Band gap: calculated and measured

sigma-Ta2Al (P42/mnm)
- calculated, r2SCAN+SOC: 0.00 eV
- calculated, DFT (r2SCAN): 0.00 eV
- calculated, DFT (PBEsol): 0.00 eV
- calculated, hybrid DFT (HSE06): 0.00 eV
- calculated, DFT (PBE): 0.00 eV
- lab: 0 eV (metallic, no gap)

PbFCl-type CeOCl (P4/nmm)
- calculated, DFT (LDA): 0.00 eV
- calculated, PBEsol+U: 2.89 eV
- calculated, MS0: 0.81 eV
- calculated, PBEsol+SOC: 0.00 eV
- calculated, DFT (PBEsol): 0.00 eV
- lab: 3.05 eV (optical)

Ba3Cu2Sc2O5Se2 (I4/mmm)
- calculated, DFT (r2SCAN): 1.97 eV
- calculated, WC: 1.85 eV
- calculated, hybrid DFT (HSE06): 2.80 eV
- calculated, r2SCAN+rVV10: 1.93 eV
- calculated, DFT (PBEsol): 1.54 eV
- lab: 3.09 eV (powder, diffuse reflectance)

defect chalcopyrite Hg2GeSe4
- calculated, DFT (PBE): 0.41 eV
- calculated, hybrid DFT (HSE06): 1.29 eV
- lab: 1.17 eV (low-temperature tetragonal)